Simulation summary

Crystal, Symmetry, System, Method, Remark, Result, experimental value
melilite-type Ba2CoSi2O7, -, nonmagnetic calculation, PBEsol, -, ΔE vs. the FM-initialized calculation 1260 meV per Co atom, -
YCrO3 (yttrium orthochromite), R-3c, -1% biaxial strain parallel to (0001), r2SCAN, -, net magnetization 0.00 μ_B/atom, -
Li2HfO3 (lithium metahafnate), C2/c, -, PBEsol, -, unit-cell parameter a 5.324 Å; b-axis lattice constant 8.935 Å; lattice parameter c 5.322 Å; crystallographic density D_x 6.802 g/cm3; mean NN distance 2.059 Å; conventional-cell β 112.0 deg, "Li2HfO3 (Cc): density = 6.54 g/cm³ (directly measured, not X-ray density)"
P2Se5 (diphosphorus pentaselenide), Fdd2, -, PBEsol, -, unit-cell parameter a 10.12 Å; b-axis lattice constant 22.50 Å; lattice parameter c 6.906 Å; crystallographic density D_x 3.857 g/cm3; mean NN distance 2.170 Å, -
cubic barium zirconium oxide, -, -, GW (G0W0 from PBE), -, calculated minimum direct energy gap 4.873 eV, "smallest direct gap = 4.86 eV (cubic perovskite, UV-visible transmittance)"
Co4AgCu3, I4/mmm, "uniaxial [001] strain of +2.4%, laterally clamped", PBE, -, net magnetization 0.89 μ_B/atom, -
GeSc2Te4, -, "nanosheet, +2.4% in-plane biaxial strain", LDA, doubtful, electron work function 5.18 eV, -
fluorite MgF2, Fm-3m, -, LDA, -, lowest zone-center optical phonon frequency (negative if imaginary) 279.2 cm⁻¹; average electronic part of the relative permittivity 2.174; mean long-wavelength refractive index 1.474; birefringence (n_e − n_o) 0.000, "MgF2 (P42/mnm): size of the birefringence = 0.012 (single crystal, green light, optically positive); MgF2 (rutile, P42/mnm): electronic permittivity = 1.91, refractive index = 1.378"
ZnO (zinc monoxide), P42/mnm, +2% biaxial strain parallel to (001), PBEsol, -, (001) out-of-plane strain -2.046 %, -
Sc3GaO6, R3, -, PBEsol, doubtful, harmonic average of the effective mass of holes over crystal directions 1.513 m_0, -
AlIn2Ga3N6, Cm, +1% [100] uniaxial strain, PBE, -, CBM effective mass 0.12 m_0, -
NbReS4, -, "nanosheet, +2.4% in-plane biaxial strain", HSE06@PBE, -, calculated E_gap 1.26 eV, -